Task: estimate the HSE06 result for cubic In2Ge2O7 (indium germanate) (Fd-3m, #227) ((111)-plane biaxial strain: +1.5%).
Answer: mean atomic volume 10.6 Å³ per atom
Experimentally, unstrained In2Ge2O7 (C2/m) has a volume of 12.54 Å³/atom (diffraction).

Q: What does PET-OMat-S (machine-learned potential) give for orthorhombic ordered ScCu2Si0.5Ge0.5C (Amm2, #38)?
A: The mean atomic volume is 13.5 Å³ per atom.

Task: estimate the MACE-MPA-0 (machine-learned potential) result for hexagonal MoRuGe (P-6m2, #187).
Answer: mean atomic volume 14.7 Å³ per atom

Task: estimate the PBEsol result for PtCoO2 (R-3m) (-1.5% uniaxial strain along [0001]).
Answer: mean atomic volume 10.0 Å³ per atom

Task: estimate the rev-vdW-DF2 result for triclinic WSBr4 (tungsten thiotetrabromide) (P-1, #2) (at 0.5 gigapascals).
Answer: mean atomic volume 27.7 Å³ per atom
Experimentally, WSBr4 (P21/c) at ambient pressure has a volume of 29.21 Å³/atom (diffraction).

Q: What does r2SCAN+D3(BJ) give for 1T-silicon ditelluride?
A: The mean atomic volume is 27.8 Å³ per atom.

Task: estimate the MACE-MPA-0 (machine-learned potential) result for LiTiPb2O6 (I4/m).
Answer: mean atomic volume 12.4 Å³ per atom

Task: estimate the LDA result for orthorhombic MnPt2Al (Cmmm, #65) (remark: not the ground state).
Answer: mean atomic volume 13.8 Å³ per atom

Task: estimate the r2SCAN result for monoclinic ordered HgSn0.5Si0.5P2 (C2, #5).
Answer: mean atomic volume 23.2 Å³ per atom

Q: What does WC give for SrLiSeF (P4/nmm)?
A: The mean atomic volume is 18.7 Å³ per atom.

Task: estimate the HSE06 result for monoclinic Ba2Na2Te2Se (C2/m, #12).
Answer: mean atomic volume 37.9 Å³ per atom

Task: estimate the r2SCAN+rVV10 result for triclinic C12H4I4Se2S4 (P-1, #2) (at 2 gigapascals).
Answer: mean atomic volume 16.0 Å³ per atom

Q: What does PET-OMat-S (machine-learned potential) give for monoclinic Sr3RuO6 (C2/m, #12) (-0.5% [100] uniaxial strain)?
A: The mean atomic volume is 15.0 Å³ per atom.

Task: estimate the r2SCAN result for orthorhombic SrPdFeAs2 (F222, #22) (+2.4% [001] uniaxial strain).
Answer: mean atomic volume 20.5 Å³ per atom

Q: What does r2SCAN give for tetragonal Ba6CdAu (I4/mmm, #139)?
A: The mean atomic volume is 49.5 Å³ per atom.

Q: What does PET-OMat-S+D3(BJ) (machine-learned potential) give for MoCl6 (P-31m) (at 2 GPa)?
A: The mean atomic volume is 22.4 Å³ per atom.

Q: What does r2SCAN give for cubic Mo2PtNiSi2 (F-43m, #216)?
A: The mean atomic volume is 15.7 Å³ per atom.

Q: What does HSE06 give for tetragonal CaAgAsS4 (I-4, #82) (I-4 ordering, 100% unlike pairs)?
A: The mean atomic volume is 28.4 Å³ per atom.

Task: estimate the r2SCAN result for tetragonal Ca3SbBrCl2 (P4/mmm, #123).
Answer: mean atomic volume 31.0 Å³ per atom

Task: estimate the optB88-vdW result for C11b Cr2Al (I4/mmm, #139) (at 4 gigapascals).
Answer: mean atomic volume 12.2 Å³ per atom

Q: What does PBEsol give for orthorhombic AuCu2GaTe4 (Amm2, #38)?
A: The mean atomic volume is 26.6 Å³ per atom.

Q: What does PBEsol give for In6S7 (P21/m) (+0.75% biaxial strain in the (001) plane)?
A: The mean atomic volume is 22.7 Å³ per atom.
Experimentally, unstrained In6S7 (P21/m) has a volume of 22.86 Å³/atom (diffraction).

Task: estimate the r2SCAN result for orthorhombic AuCu2GeTe4 (Fmm2, #42).
Answer: mean atomic volume 27.4 Å³ per atom

Task: estimate the r2SCAN result for NaRb2Ag3BiSb (R3m).
Answer: mean atomic volume 34.5 Å³ per atom